{"formula": "zirconium(IV) selenide (ZrSe2)", "case": "sheet", "xc": "LAK", "electron affinity [eV]": 5.02}
{"formula": "NbTi5O12", "sg": "C2/m", "case": "-0.8% biaxial strain in the (001) plane", "xc": "GFN1-xTB (tight binding)", "volume per atom [Å3/atom]": 9.3}
{"formula": "Zr3Se4Te2", "sg": "C2/m", "case": "at 1.5 GPa", "xc": "GGA-PBE", "remark": "doubtful", "density of states N(E) averaged over approximately EF ± 0.2 eV [states/eV per atom]": 0.151}
{"formula": "Li2SnTeO6", "sg": "R3, #146", "xc": "revTPSS", "formation energy [eV/atom]": -1.62}
{"formula": "TiCd", "sg": "P4/nmm, #129", "experiment": "volume = 18.88 Å³/atom (diffraction)", "xc": "GGA-PBEsol", "volume per atom [Å3/atom]": 18.2}
{"formula": "WReS2Te2", "sg": "P3m1, #156", "xc": "optB88-vdW", "density of states at the Fermi energy [states/eV per atom]": 0.635}
{"formula": "mullite-type Bi2Al4O9", "case": "-1% biaxial strain in the (001) plane", "xc": "GGA-PBEsol", "energy difference ΔE with respect to the unstrained lattice [meV atom⁻¹]": 2.015, "half-trace of the in-plane stress tensor (compression negative) [GPa]": -2.434}
{"formula": "Sn4Ge2Se3Te3", "sg": "P2/m, #10", "case": "at 8 GPa", "xc": "rVV10", "volume per atom [Å3/atom]": 26.0}
{"formula": "rock-salt GeSe", "sg": "Fm-3m", "experiment": "GeSe (Pnma): volume = 22.57 Å³/atom (diffraction)", "xc": "GGA-PBEsol", "volume per atom [Å3/atom]": 21.4}
{"formula": "tetragonal WSi2", "sg": "I4/mmm", "case": "-3.6% biaxial strain in the (001) plane", "experiment": "unstrained WSi2 (I4/mmm): volume = 13.48 Å³/atom (diffraction)", "xc": "WC", "volume per atom [Å3/atom]": 12.7}
{"formula": "Ta5N6", "sg": "P63/mcm", "xc": "PET-OMAD-S (machine-learned potential)", "formation energy [eV/atom]": -1.35}
{"formula": "ordered Zr0.5Ti0.5Se2", "sg": "I-4m2, #119", "case": "-1.5% uniaxial strain along [100]", "experiment": "unstrained Zr0.5Ti0.5Se2 (P2/m): volume = 23.13 Å³/atom (diffraction)", "xc": "GGA-PBEsol", "volume per atom [Å3/atom]": 23.3}